First-principles data

When vacancy-ordered double perovskite cesium hexachlorostannate(IV) is calculated with DFT-LDA, the E_form is -2.00 eV atom⁻¹.

When Ti2N2S [Cmc21] is calculated with r2SCAN meta-GGA, the volume is 18.0 Å^3/atom.

When orthorhombic ordered Cd0.8Hg0.2Te(100) surface [No. 44] (4.6 Å thick layer) is calculated with DFT (PBEsol), the surface energy is 0.22 J m⁻².

When an As_Ge center in trigonal ordered Si0.5Ge0.5 [No. 156] (on 1 of 18 sublattice sites) is calculated with GFN1-xTB (tight binding), the computed widest band gap in the vicinity of the Fermi level is 0.510 eV and the computed electronic gap between occupied and empty levels is 0.000 eV. Measurements on Si0.5Ge0.5 (alloy, amorphous) find an optical gap of 1.43 eV (film, hydrogenated a-Si,Ge:H, about 50 at.% Ge, magnetron sputtered, Tauc plot).

We ran r2SCAN meta-GGA on a N_C center in vanadium aluminium carbide MAX phase (on 1 of 8 sublattice sites) and found that its energy of substitution is -1.22 eV.

When monoclinic Sn4Si4C5Ge3 [No. 6] is calculated with PET-OMAD-S (machine-learned potential), the bulk modulus B0 is 107 GPa.

We ran DFT (PBE) on orthorhombic MgNiF4(100) surface [No. 65] (13.2 Å thick layer) and found that its average distance from each atom to its closest neighbor is 1.984 angstrom, its slab thickness between the outermost nuclei is 12.54 angstrom and its separation of the closest pair of atoms is 1.917 angstrom.

When rhombohedral ZrTi2NbN4 [No. 160] is calculated with DFT (PBEsol), the lowest q = 0 optical phonon frequency ν_opt (minus sign if imaginary) is 139.8 cm⁻¹.

We ran DFT (PBE) on the (101) surface of RuCuAl4 [P4/mmm] (13.4 Å film) (remark: doubtful: it includes the strain energy of another functional's geometry) and found that its surface energy is 1.20 J m⁻².

When orthorhombic Si2CGe(100) surface [No. 31] (8.4 Å thick layer) is calculated with DFT-LDA, the average distance from each atom to its closest neighbor is 1.982 angstrom, the slab thickness between the outermost nuclei is 8.054 angstrom and the separation of the closest pair of atoms is 1.792 angstrom.

When trigonal ordered Cd0.5Zn0.5S(11-20) surface [No. 156] (5.9 Å thick layer) is calculated with DFT (PBEsol), the E_vac − E_VBM is 6.12 eV.

We ran DFT (PBE) on monoclinic LiPS3(110) surface [No. 12] (11.3 Å thick layer) and found that its electron affinity (EA) is 4.36 eV.

We ran DFT (PBEsol) on orthorhombic CoNiB(010) surface [No. 46] (9.8 Å thick layer) and found that its average distance from each atom to its closest neighbor is 2.016 angstrom, its slab thickness between the outermost nuclei is 8.858 angstrom and its separation of the closest pair of atoms is 1.907 angstrom.

We ran DFT (PBE) on the (110) surface of NbW2CrP2 [P4mm] (6.8 Å film) (remark: doubtful) and found that its average distance from each atom to its closest neighbor is 2.425 angstrom, its slab thickness between the outermost nuclei is 5.554 angstrom and its separation of the closest pair of atoms is 2.323 angstrom.

When the (100) surface of B3NP2 [Imm2] (7.5 Å film) is calculated with r2SCAN meta-GGA, the surface energy is 1.21 J m⁻².

We ran r2SCAN meta-GGA on Ba2Sr3Ta2Nb2O15 [P3m1] and found that its volume is 13.8 Å^3/atom.

We ran RPBE on a Cu_Zn center (site 1 of 2) in trigonal ordered Mg0.5Zn0.5O [No. 156] (12.5% Cu doping) and found that its net μ_spin per cell is 1 μB and its largest local spin magnetic moment μ_spin is 0.570 μB.

When a sheet of Mg2ZnCl6 [C2/m] (1 layer) is calculated with PBE+D3(BJ), the cleavage energy is 0.20 J m⁻².

We ran DFT (PBE) on orthorhombic TiCoSi(001) surface [No. 62] (6.9 Å thick layer) and found that its computed band gap is 0.00 eV.

When Mg6As3P [R-3m] is calculated with DFT (PBEsol), the me* is 0.10 m₀.

When trigonal Sc2Ge2Se3S2 [No. 164] is calculated with PBE0, the computed band gap is 1.89 eV.

When a neutral V_S center (site 2 of 3) in 6H-zinc(II) sulfide [No. 186] (36-atom supercell) is calculated with HSE06@PBE, the computed widest band gap in the vicinity of the Fermi level is 2.612 eV and the computed electronic gap between occupied and empty levels is 2.612 eV. In the lab, undoped ZnS (6H, P63mc) shows a band gap of 3.84 eV.

We ran DFT (PBEsol) on Fe2PtNi [Pmmm] and found that its net spin moment is 1.61 μB per atom.

When the (010) surface of TiGeO4 [Cmmm] (9.6 Å film) is calculated with r2SCAN meta-GGA, the surface energy is 1.27 J m⁻².

When monoclinic FeAsS (iron arsenide sulfide) [No. 14] is calculated with PET-OMat-S (machine-learned potential), the volume is 14.5 Å^3/atom. In experiments on it, the volume is 14.62 Å³/atom (diffraction).

We ran DFT (PBEsol) on rhombohedral YAlO3 (yttrium monoaluminate) [No. 155] and found that its volume is 11.3 Å^3/atom. Experiment gives YAlO3 (P63/mmc) a volume of 12.34 Å³/atom (diffraction).

We ran DFT (PBEsol) on zinc-blende AlP [F-43m] and found that its unit-cell edge length a is 5.471 angstrom, its density ρ is 2.351 g/cm3, its average distance from each atom to its closest neighbor is 2.369 angstrom and its separation of the closest pair of atoms is 2.369 angstrom. Measurements on it find a = 5.46 Å (cubic) and a density of 2.38 g/cm³ (298 K).

We ran DFT (PBE) on the (010) surface of SnGeO4 [Cmmm] (13.1 Å film) and found that its electron affinity (EA) is 6.78 eV.

We ran DFT (PBEsol) on wurtzite aluminium nitride(11-20) surface (6.2 Å thick layer) and found that its electron affinity (EA) is 3.10 eV. When AlN (wurtzite, P63mc) is measured, the electron affinity is 1.9 eV (298 K).

We ran DFT (PBE) on a neutral Ga vacancy (site 2 of 2) in InGa2AlSb4 [Pmm2] (under -1.6% of biaxial strain in the (001) plane ({001} on the underlying tetragonal axes), 32-atom cell) and found that its computed widest band gap in the vicinity of the Fermi level is 0.257 eV and its computed electronic gap between occupied and empty levels is 0.000 eV.

When a P_S center (next to 6 Cd) in monoclinic ordered Mg0.25Cd0.75S [No. 11] (on 1 of 16 sublattice sites) is calculated with DFT (PBEsol), the energy of substitution is 2.02 eV.

When tetragonal ZrTi3VN5 [No. 107] is calculated with r2SCAN meta-GGA, the net spin moment is 0.17 μB per atom.